Simulation summary

Compound  Symmetry  System  Method  Remark  Volume [Å³/atom]  observed
Cu4Cr3NiO8  C2/m  -  PBE+U  -  10  -
rhombohedral IrPt  No. 166  -  PET-OMat-S (machine-learned potential)  -  15  -
tetragonal SrCaSn2O6  No. 123  -  CHGNet 0.3.0 (machine-learned potential)  -  14  -
orthorhombic SnSi3  No. 42  +2% [001] uniaxial strain  DFT-LDA  -  24  -
monoclinic TiNb2TaC4  No. 10  +3% [100] uniaxial strain  MACE-MPA-0 (machine-learned potential)  -  11  -
Hf3Ge3N8  R3  -  DFT (PBEsol)  -  12  -
monoclinic CdSnO2  No. 11  P = 4 GPa  DFT (PBE)  -  17  -
trigonal MgCd3Zn2O6  No. 156  P3m1 ordering, 12% unlike pairs  DFT (PBE)  -  15  -
tetragonal Sr2PbHfO6  No. 123  P = 8 GPa  r2SCAN meta-GGA  -  14  -
orthorhombic WTi2VS8  No. 35  +3.6% (001) biaxial strain  DFT (PBEsol)  -  19  -
Mg3Al4  C2/m  +2% biaxial strain in the (001) plane  EAM (force field)  doubtful: it relaxed to a cell whose proportions differ from the given one's by over 8%  20  -
gamma-InSe  R3m  -2% uniaxial strain along [11-20]  PET-MAD-S 1.6+D3(BJ) (machine-learned potential)  -  29  -
monoclinic SnSi3C2Ge2  No. 6  -1.6% (010) biaxial strain  DFT (PBEsol)  -  16  -
trigonal MnFeCo  No. 156  +0.8% [11-20] uniaxial strain  MEAM (force field)  -  12  -
orthorhombic YSc3InN5  No. 44  P = 15 GPa  r2SCAN meta-GGA  -  12  -
hexagonal Ti3V2Si3  No. 193  -  r2SCAN meta-GGA  -  14  -
monoclinic Ta3VO10  No. 6  -  PET-MAD-S 1.6 (machine-learned potential)  -  13  -
CuRh2O4  Fd-3m  -0.75% uniaxial strain along [110]  DFT (PBEsol)  -  11  unstrained CuRh2O4 (I41/amd): volume 10.76 Å³/atom (295 K, diffraction)
monoclinic HfVO4  No. 7  -2% (001) biaxial strain  PET-OMat-S (machine-learned potential)  -  11  -
tetragonal LiAg3  No. 139  -  PET-OMAD-S (machine-learned potential)  -  16  -
tetragonal SnGe2Se3  No. 123  -  DFT-LDA  -  23  -
tetragonal TaPtGe  No. 129  -  r2SCAN meta-GGA  -  17  -
AlNbSe2Te2  P-6m2  -  rev-vdW-DF2  -  24  -
defect chalcopyrite mercury indium selenide  -  -  PET-MAD-S 1.6 (machine-learned potential)  -  29  volume 28.00 Å³/atom (diffraction)